Computed values

Within r2SCAN+rVV10, La6Cu6O17 in C2/m, no. 12 is found to have an E_form of -2.3 eV atom⁻¹.
Within r2SCAN, the (011) surface of ScNiZn in Cmcm (no spin) is found to have a work function Φ of 3.6 eV.
Co6H in P-3m1, no. 164 was studied in r2SCAN, where its E_form equals 0.0 eV atom⁻¹.
LaGe (lanthanum monogermanide) in Cmcm, no. 63 was studied in r2SCAN+rVV10, where its shear modulus equals 39 GPa and its Young's modulus equals 97 GPa.
Within HSE06, Y15Ag16GaSe32 in P1 is found to have a volume of 25 Å^3/atom.
Within HSE06, SrGeTeO6 in P312 is found to have a total (electronic + ionic) dielectric constant of 9.
Y7Zr8TiN16 in P-1 was studied in r2SCAN, where its ρ equals 6.53 g/cm3, its ΔE vs. competing phases equals 31 meV per atom, its cohesive energy E_c equals 6.80 eV atom⁻¹ and its DOS(E_F) equals 0.24 per eV per atom.
Measurements on Cu2HgGeS4 (I-42m) find a volume of 19.84 Å³/atom (diffraction). Within HSE06, wurtzite-stannite Cu2HgGeS4 in Pmn21, no. 31 is found to have a volume of 20 Å^3/atom.